Calculated properties

Q: What does DFT-PBEsol give for trigonal Ca2GeTe3 (space group No. 164)?
A: The V/N is 29.5 Å³ per atom.

Q: What does DFT-PBEsol give for In2Ga2S5Se (space group C2)?
A: The V/N is 20.5 Å³ per atom.

Task: estimate the DFT-HSE06 result for rhombohedral ScLuB2O6 (space group No. 148) (-1% uniaxial deformation along [0001]).
Answer: V/N 10.6 Å³ per atom

Q: What does DFT (LDA) give for tetragonal sodium bisulfide (NaHS) (space group No. 87)?
A: The V/N is 15.6 Å³ per atom.

Task: estimate the DFT-r2SCAN result for beta-hafnium molybdate (space group No. 15) ((001)-plane biaxial strain: +1%).
Answer: V/N 13.1 Å³ per atom

Q: What does HISS give for monoclinic Ga3InAs2SbP (space group No. 6)?
A: The V/N is 24.6 Å³ per atom.

Task: estimate the r²SCAN+rVV10 result for PbZn4S2Se3 (space group R3m).
Answer: V/N 23.7 Å³ per atom

Q: What does PBEsol+D3(BJ)+U give for trigonal EuMg2As2 (space group No. 164) ((0001)-plane biaxial strain: -1%)?
A: The V/N is 22.7 Å³ per atom.

Q: What does mBEEF give for marcasite iron ditelluride (space group No. 58) (at a pressure of 3 GPa)?
A: The V/N is 20.0 Å³ per atom.
When FeTe2 (Pnnm) at ambient pressure is measured, the volume is 21.44 Å³/atom (diffraction).

Task: estimate the DFT (LDA) result for rhombohedral ZnCs4P2 (space group No. 166).
Answer: V/N 38.7 Å³ per atom

Q: What does DFT-HSE06 give for ZrPd2Zn3 (space group P4mm)?
A: The V/N is 15.8 Å³ per atom.

Task: estimate the DFT-HSE06 result for Na3NbS2Se2 (space group Fmm2).
Answer: V/N 24.9 Å³ per atom